KCaH₃ (#221) by the Bethe-Salpeter equation (on r²SCAN's bands) -> Bethe-Salpeter binding energy Eb of the first singlet exciton 1.024 eV, energy offset ΔE of the lowest optically bright exciton from the lowest singlet state 119 meV, total oscillator strength f_tot of the first bright exciton 9.25 per nm³, lowest bright exciton oscillator strength for optimally polarised light 9.2 per nm³, ΔEST 386.0 meV
AsPSe₃ (#143) by r²SCAN+rVV10 with independent particles and HSE06's gap, at long wavelengths -> IPA birefringence Δn(0) in the static limit 0.370, static refractive index in the independent-particle approximation 4.10
NaAu (#221) by DFT (r2SCAN) -> minimum plasma energy over polarizations 4.55 eV, integrated solar absorptance A_sol of an optically flat surface 45 %, −ε1/ε2 at 555 nm 0.00, power reflection coefficient at 555 nm 56 %, visible light transmittance of a film 10 nm thick 15 %, ΔR between polarizations at 555 nm 0 points
SrPtAl (#62) by DFT (r2SCAN) -> volume 23 A^3/atom
NaLi2TaO4 (C2/m) by GW (G0W0 from r²SCAN) -> calculated electronic band gap 5.8 eV
BaIrAs (#187) by DFT (r2SCAN) -> volume 26 A^3/atom
CsGdS₄ (#125) by r²SCAN+rVV10 -> ρ 4.52 g/cm³, energy above the convex hull of competing phases 4 meV per atom, cohesive energy Ec 4.35 eV/atom
TiGeO₄ (#119) by hybrid DFT (HSE06) -> calculated electronic band gap 4.0 eV
Th₂CN (#166) by PBEsol, quasi-harmonic to first order -> PBEsol coefficient of linear thermal expansion (CLTE) at 300 K, averaged over the three axes 5.4 ppm/K, average linear thermal expansion coefficient from 300 to 1000 K calculated with PBEsol 5.6 ppm/K, GGA-PBEsol mean Grüneisen coefficient at 300 K 1.25, (∂P/∂T)_V at 300 K from PBEsol 2.65 MPa/K
ThB₂C (#51) by DFT (PBEsol) -> volume 12 A^3/atom
Ba3Ir(CN)3 (P63/m) by DFT (r2SCAN) -> average lattice thermal conductivity κL at 300 K without isotope scattering (Boltzmann transport equation, r2SCAN) 1.94 W/(m·K), relative weight of four-phonon processes in the scattering of heat-conducting phonons at 300 K (r2SCAN Boltzmann transport) 23 %
Rb2NbVO6 (P21/m) by hybrid DFT (HSE06) -> calculated Eg (direct) 3.71 eV
CsHg₅Cl₁₁ (#12) by r²SCAN+rVV10 -> volume 28 A^3/atom [expt.: volume = 28.81 Å³/atom (diffraction)]
Li₂TmZn₄ (#194) by DFT (r2SCAN) -> ρ 6.30 g/cm³, energy above the convex hull of competing phases 44 meV per atom, density of states at the Fermi energy 0.42 per eV per atom
ScMgZr₂ (#99) by DFT (r2SCAN) -> formation energy 0.0 eV/atom
SrGe₃ (#221) by DFT (r2SCAN) -> net magnetization 0.0 μ_B/atom
Pt₂GaRhTe₂ (#160) by r²SCAN+D4 -> ρ 10.62 g/cm³, density of states at the Fermi energy 0.30 per eV per atom
NaNb₂PTe₂ (#164) by DFT (PBE) -> ρ 5.94 g/cm³, energy above the convex hull of competing phases 104 meV per atom, cohesive energy Ec 4.57 eV/atom, density of states at the Fermi energy 0.34 per eV per atom
Na₂Be(N₃)N (#41) by r²SCAN, of the electrons alone, at long wavelengths -> index of refraction 1.779, birefringence magnitude 0.252
Rb₂NaTlI₆ (#225) by r²SCAN+rVV10 -> net magnetization 0.0 μ_B/atom
Ga₂GeI₈ (#12) by DFT (r2SCAN) -> electron DOS mass 0.97 m_0, electron effective mass in the lightest direction 0.40 m_0, maximum directional electron effective mass 1.31 m_0, energy separation to the next conduction band at the CBM 0.45 eV, hole DOS mass 2.07 m_0, smallest principal effective mass of holes 1.23 m_0
Mg₂NiPdSb₂ (#160) by r²SCAN+rVV10 -> spin polarization P of the electric current (P < 0 for minority spin) 0.0 %
Zr₅Sb₃ (#193) by DFT (r2SCAN) -> ρ 7.55 g/cm³, energy above the convex hull of competing phases 21 meV per atom, cohesive energy Ec 5.28 eV/atom, density of states at the Fermi energy 0.69 per eV per atom
CaFeAgAs₂ (#14) by hybrid DFT (HSE06) -> net magnetization 0.0 μ_B/atom